Computed values

Crystal; Space group; System; Theory; Result; observed
Al2 Ca1 Ge2 Zn2; P-3m1; -; DFT-PBEsol; "electrical resistivity due to phonon scattering at 300 K along the least resistive direction 15.72 micro-ohm cm; resistivity anisotropy ρ_max/ρ_min 60.50; phonon-limited electrical resistivity at 77 K from the Ziman formula 4.18 micro-ohm cm; phonon-limited TCR at 300 K 0.358 % per K; electron mean free time in the Drude model at 300 K 20.8 fs; ħω_p (PBEsol) 3.17 eV"; -
Pt2 Se2 Te1; R-3m; spin-orbit: if heavy; the Boltzmann equation for a metal (on r2SCAN's electron-phonon coupling, with PBEsol's spin-orbit correction); "electrical resistivity due to phonon scattering at 300 K along the least resistive direction 37.87 micro-ohm cm; resistivity anisotropy ρ_max/ρ_min 40.18; τ_Drude (300 K, r2SCAN, SOC-corrected where applicable) 15.7 fs; ρ(300 K) for 8 nm × 8 nm wire (r2SCAN, SOC-corrected where applicable) 54.1 micro-ohm cm"; -
Co5 Ge2 Mn1; P4/mmm; -; DFT-PBEsol; "electrical resistivity due to phonon scattering at 300 K along the least resistive direction 10.53 micro-ohm cm; average transport spin polarization P (phonon scattering only) 92 %; magnitude of the average transport spin polarization (electron–phonon scattering only) 92 %; maximum current spin polarization in any direction (electron–phonon scattering only) 94 %"; -
MnP-type nickel monosilicide; Pnma; -; DFT-PBEsol; "electrical resistivity due to phonon scattering at 300 K along the least resistive direction 8.43 micro-ohm cm; resistivity anisotropy ρ_max/ρ_min 1.06; phonon-limited electrical resistivity at 77 K from the Ziman formula 0.98 micro-ohm cm; phonon-limited TCR at 300 K 0.391 % per K; electron mean free time in the Drude model at 300 K 19.6 fs; ħω_p (PBEsol) 5.35 eV"; plasma energy 3.8 eV (Drude fit to optical constants)
B4 Mg1 N2 O1 Sc4; P-3m1; -; DFT-r2SCAN; electrical resistivity due to phonon scattering at 300 K along the least resistive direction 16.51 micro-ohm cm; -
Cu3 Si2 Ti1; P4/nmm; spin-orbit: if heavy; DFT-r2SCAN; "electrical resistivity due to phonon scattering at 300 K along the least resistive direction 11.94 micro-ohm cm; resistivity anisotropy ρ_max/ρ_min 2.21; Ziman resistivity ρe-ph at T = 77 K (r²SCAN plus SOC correction, if any) 1.52 micro-ohm cm; r2SCAN phonon-limited temperature coefficient of resistivity α at 300 K with any correction for spin-orbit coupling 0.397 % per K; τ_Drude (300 K, r2SCAN, SOC-corrected where applicable) 18.6 fs; ħω_p (r2SCAN, incl. any SOC correction) 4.25 eV"; -
Co4Ni3Cu; I4/mmm; -; DFT-PBEsol; "electrical resistivity due to phonon scattering at 300 K along the least resistive direction 2.30 micro-ohm cm; average transport spin polarization P (phonon scattering only) 89 %; magnitude of the average transport spin polarization (electron–phonon scattering only) 89 %; maximum current spin polarization in any direction (electron–phonon scattering only) 89 %"; -
Ti3GeN; Cmcm; spin-orbit: if heavy; DFT-r2SCAN; "electrical resistivity due to phonon scattering at 300 K along the least resistive direction 16.25 micro-ohm cm; resistivity anisotropy ρ_max/ρ_min 4.32; Ziman resistivity ρe-ph at T = 77 K (r²SCAN plus SOC correction, if any) 2.61 micro-ohm cm; r2SCAN phonon-limited temperature coefficient of resistivity α at 300 K with any correction for spin-orbit coupling 0.415 % per K; τ_Drude (300 K, r2SCAN, SOC-corrected where applicable) 15.0 fs; ħω_p (r2SCAN, incl. any SOC correction) 3.26 eV"; -
Ga3 Ru1 Sc4; P4/mmm; -; DFT-r2SCAN; electrical resistivity due to phonon scattering at 300 K along the least resistive direction 20.38 micro-ohm cm; -
Zr2AlC MAX phase; P63/mmc; -; DFT-r2SCAN; electrical resistivity due to phonon scattering at 300 K along the least resistive direction 17.35 micro-ohm cm; -
Al1 Cu4 Si1; C2/m; -; DFT-r2SCAN; electrical resistivity due to phonon scattering at 300 K along the least resistive direction 6.71 micro-ohm cm; -
Mo2 Nb1; I4/mmm; -; DFT-PBEsol; "electrical resistivity due to phonon scattering at 300 K along the least resistive direction 4.44 micro-ohm cm; resistivity anisotropy ρ_max/ρ_min 1.22; phonon-limited electrical resistivity at 77 K from the Ziman formula 0.49 micro-ohm cm; phonon-limited TCR at 300 K 0.384 % per K; electron mean free time in the Drude model at 300 K 18.5 fs; ħω_p (PBEsol) 7.49 eV"; -
Co1 Mn1 Rh1 Si1; P4/nmm; -; DFT-PBEsol; "electrical resistivity due to phonon scattering at 300 K along the least resistive direction 15.56 micro-ohm cm; average transport spin polarization P (phonon scattering only) 100 %; magnitude of the average transport spin polarization (electron–phonon scattering only) 100 %; maximum current spin polarization in any direction (electron–phonon scattering only) 100 %"; -
ZrSi2 (zirconium disilicide); Cmcm; -; DFT-r2SCAN; "electrical resistivity due to phonon scattering at 300 K along the least resistive direction 12.42 micro-ohm cm; resistivity anisotropy ρ_max/ρ_min 2.76; ρph(77 K) from Ziman's formula with r2SCAN 1.38 micro-ohm cm; temperature coefficient of the phonon-limited resistivity at 300 K in r2SCAN 0.411 % per K; τ_Drude (300 K, r2SCAN) 20.7 fs; intraband plasma energy at the r2SCAN level 3.74 eV"; -
spinel CuCr2Te4; -; -; DFT-PBEsol; "electrical resistivity due to phonon scattering at 300 K along the least resistive direction 59.03 micro-ohm cm; average transport spin polarization P (phonon scattering only) -69 %; magnitude of the average transport spin polarization (electron–phonon scattering only) 69 %; maximum current spin polarization in any direction (electron–phonon scattering only) 69 %"; -
Hf3 O1; R-3c; -; DFT-r2SCAN; "electrical resistivity due to phonon scattering at 300 K along the least resistive direction 30.50 micro-ohm cm; resistivity anisotropy ρ_max/ρ_min 2.21; ρph(77 K) from Ziman's formula with r2SCAN 8.11 micro-ohm cm; temperature coefficient of the phonon-limited resistivity at 300 K in r2SCAN 0.365 % per K; τ_Drude (300 K, r2SCAN) 21.3 fs; intraband plasma energy at the r2SCAN level 2.19 eV"; -
Hf2O3 (hafnium sesquioxide); P-4m2; -; DFT-r2SCAN; "electrical resistivity due to phonon scattering at 300 K along the least resistive direction 98.74 micro-ohm cm; resistivity anisotropy ρ_max/ρ_min 1.83; ρph(77 K) from Ziman's formula with r2SCAN 12.84 micro-ohm cm; temperature coefficient of the phonon-limited resistivity at 300 K in r2SCAN 0.411 % per K; τ_Drude (300 K, r2SCAN) 9.1 fs; intraband plasma energy at the r2SCAN level 2.15 eV"; -
Ag2 C3 Ti5; R-3m; -; DFT-PBEsol; "electrical resistivity due to phonon scattering at 300 K along the least resistive direction 36.48 micro-ohm cm; resistivity anisotropy ρ_max/ρ_min 2.43; phonon-limited electrical resistivity at 77 K from the Ziman formula 5.42 micro-ohm cm; phonon-limited TCR at 300 K 0.416 % per K; electron mean free time in the Drude model at 300 K 12.9 fs; ħω_p (PBEsol) 2.89 eV"; -
ScTi2B4C; R-3m; -; DFT-PBEsol; "electrical resistivity due to phonon scattering at 300 K along the least resistive direction 8.22 micro-ohm cm; resistivity anisotropy ρ_max/ρ_min 1.15; phonon-limited electrical resistivity at 77 K from the Ziman formula 0.19 micro-ohm cm; phonon-limited TCR at 300 K 0.567 % per K; electron mean free time in the Drude model at 300 K 29.5 fs; ħω_p (PBEsol) 4.40 eV"; -
MgTi2ZnAl4; Pmmm; spin-orbit: if heavy; DFT-r2SCAN; "electrical resistivity due to phonon scattering at 300 K along the least resistive direction 8.13 micro-ohm cm; resistivity anisotropy ρ_max/ρ_min 1.95; Ziman resistivity ρe-ph at T = 77 K (r²SCAN plus SOC correction, if any) 0.85 micro-ohm cm; r2SCAN phonon-limited temperature coefficient of resistivity α at 300 K with any correction for spin-orbit coupling 0.405 % per K; τ_Drude (300 K, r2SCAN, SOC-corrected where applicable) 25.9 fs; ħω_p (r2SCAN, incl. any SOC correction) 4.33 eV"; -
Sr2C12HF; P-6m2; -; DFT-r2SCAN; electrical resistivity due to phonon scattering at 300 K along the least resistive direction 5.70 micro-ohm cm; -
Ba5 Nb2 O9; I4/mmm; spin-orbit: if heavy; DFT-r2SCAN; "electrical resistivity due to phonon scattering at 300 K along the least resistive direction 19.14 micro-ohm cm; resistivity anisotropy ρ_max/ρ_min 385.03; Ziman resistivity ρe-ph at T = 77 K (r²SCAN plus SOC correction, if any) 2.43 micro-ohm cm; r2SCAN phonon-limited temperature coefficient of resistivity α at 300 K with any correction for spin-orbit coupling 0.453 % per K; τ_Drude (300 K, r2SCAN, SOC-corrected where applicable) 22.1 fs; ħω_p (r2SCAN, incl. any SOC correction) 2.78 eV"; -
Br1 Cs1 K8; R3m; -; DFT-r2SCAN; "electrical resistivity due to phonon scattering at 300 K along the least resistive direction 4.98 micro-ohm cm; resistivity anisotropy ρ_max/ρ_min 34.72; ρph(77 K) from Ziman's formula with r2SCAN 1.73 micro-ohm cm; temperature coefficient of the phonon-limited resistivity at 300 K in r2SCAN 0.338 % per K; τ_Drude (300 K, r2SCAN) 63.8 fs; intraband plasma energy at the r2SCAN level 3.23 eV"; -
Ga1 Se3 Y4; I4/mmm; spin-orbit: if heavy; DFT-r2SCAN; "electrical resistivity due to phonon scattering at 300 K along the least resistive direction 25.30 micro-ohm cm; resistivity anisotropy ρ_max/ρ_min 1.21; Ziman resistivity ρe-ph at T = 77 K (r²SCAN plus SOC correction, if any) 4.14 micro-ohm cm; r2SCAN phonon-limited temperature coefficient of resistivity α at 300 K with any correction for spin-orbit coupling 0.360 % per K; τ_Drude (300 K, r2SCAN, SOC-corrected where applicable) 17.1 fs; ħω_p (r2SCAN, incl. any SOC correction) 3.26 eV"; -
N3 Sc4; C2/m; -; DFT-PBEsol; "electrical resistivity due to phonon scattering at 300 K along the least resistive direction 12.86 micro-ohm cm; resistivity anisotropy ρ_max/ρ_min 1.94; phonon-limited electrical resistivity at 77 K from the Ziman formula 0.64 micro-ohm cm; phonon-limited TCR at 300 K 0.497 % per K; electron mean free time in the Drude model at 300 K 24.1 fs; ħω_p (PBEsol) 3.41 eV"; -
Ag1 Al3 Na1 Si1; P4/nmm; spin-orbit: if heavy; DFT-r2SCAN; "electrical resistivity due to phonon scattering at 300 K along the least resistive direction 14.00 micro-ohm cm; resistivity anisotropy ρ_max/ρ_min 26.19; Ziman resistivity ρe-ph at T = 77 K (r²SCAN plus SOC correction, if any) 2.75 micro-ohm cm; r2SCAN phonon-limited temperature coefficient of resistivity α at 300 K with any correction for spin-orbit coupling 0.382 % per K; τ_Drude (300 K, r2SCAN, SOC-corrected where applicable) 16.0 fs; ħω_p (r2SCAN, incl. any SOC correction) 3.86 eV"; -
Co3 Ge3 Mn2 V1; Amm2; -; DFT-PBEsol; "electrical resistivity due to phonon scattering at 300 K along the least resistive direction 82.14 micro-ohm cm; average transport spin polarization P (phonon scattering only) 24 %; magnitude of the average transport spin polarization (electron–phonon scattering only) 24 %; maximum current spin polarization in any direction (electron–phonon scattering only) 71 %"; -
CsTi3Bi5; P6/mmm; -; DFT-PBEsol; "electrical resistivity due to phonon scattering at 300 K along the least resistive direction 17.85 micro-ohm cm; resistivity anisotropy ρ_max/ρ_min 26.03; phonon-limited electrical resistivity at 77 K from the Ziman formula 4.56 micro-ohm cm; phonon-limited TCR at 300 K 0.360 % per K; electron mean free time in the Drude model at 300 K 12.3 fs; ħω_p (PBEsol) 3.89 eV"; -
Ga2 Ge1 Ni3; P6/mmm; spin-orbit: if heavy; DFT-r2SCAN; "electrical resistivity due to phonon scattering at 300 K along the least resistive direction 4.90 micro-ohm cm; resistivity anisotropy ρ_max/ρ_min 4.42; Ziman resistivity ρe-ph at T = 77 K (r²SCAN plus SOC correction, if any) 1.52 micro-ohm cm; r2SCAN phonon-limited temperature coefficient of resistivity α at 300 K with any correction for spin-orbit coupling 0.366 % per K; τ_Drude (300 K, r2SCAN, SOC-corrected where applicable) 16.0 fs; ħω_p (r2SCAN, incl. any SOC correction) 5.50 eV"; -
Al4 Cu1 Lu1; I4/mmm; -; DFT-r2SCAN; "electrical resistivity due to phonon scattering at 300 K along the least resistive direction 7.71 micro-ohm cm; resistivity anisotropy ρ_max/ρ_min 1.70; ρph(77 K) from Ziman's formula with r2SCAN 1.18 micro-ohm cm; temperature coefficient of the phonon-limited resistivity at 300 K in r2SCAN 0.379 % per K; τ_Drude (300 K, r2SCAN) 17.6 fs; intraband plasma energy at the r2SCAN level 5.57 eV"; -
Al1 Co2 Fe3; P4/mmm; -; DFT-PBEsol; "electrical resistivity due to phonon scattering at 300 K along the least resistive direction 10.52 micro-ohm cm; average transport spin polarization P (phonon scattering only) 69 %; magnitude of the average transport spin polarization (electron–phonon scattering only) 69 %; maximum current spin polarization in any direction (electron–phonon scattering only) 86 %"; -
N6 Rb1 Zr5; P-3m1; -; DFT-r2SCAN; "electrical resistivity due to phonon scattering at 300 K along the least resistive direction 46.68 micro-ohm cm; resistivity anisotropy ρ_max/ρ_min 72.91; ρph(77 K) from Ziman's formula with r2SCAN 7.70 micro-ohm cm; temperature coefficient of the phonon-limited resistivity at 300 K in r2SCAN 0.410 % per K; τ_Drude (300 K, r2SCAN) 3.8 fs; intraband plasma energy at the r2SCAN level 4.29 eV"; -